Simulation summary

rubidium barium niobium oxide RbBa2Nb3O10 in #123
functional: evGW0 from r²SCAN
minimum direct band gap (evGW0): 3.79 eV

ZnMn2O4 in I41/a
functional: r2SCAN
net magnetic moment μ: 0.00 μB per atom

Br3RhTe6 in #167
functional: r²SCAN+D4
ρ_calc: 5.88 g/cm3
decomposition energy (negative if stable): -43 meV/atom

CsZr2Se4 in P2/m, no spin
functional: PBE
V/N: 32.2 Å³ per atom

MnSnF4 in I41md
functional: r2SCAN
net magnetic moment μ: 0.00 μB per atom

CoCuFeS4Tl2 in #93
functional: a study of an altermagnet's splitting in HSE06 (with r²SCAN+rVV10's k-mesh correction)
remark: from a coarse k-mesh
HSE06 mean altermagnetic band splitting: 0.067 eV

IIrTe in #12
functional: HSE06
calculated min. direct gap: 1.45 eV

O2Si in #122
functional: r2SCAN
V/N: 11.1 Å³ per atom
lab value: O2Si (P3221): volume = 12.57 Å³/atom (diffraction)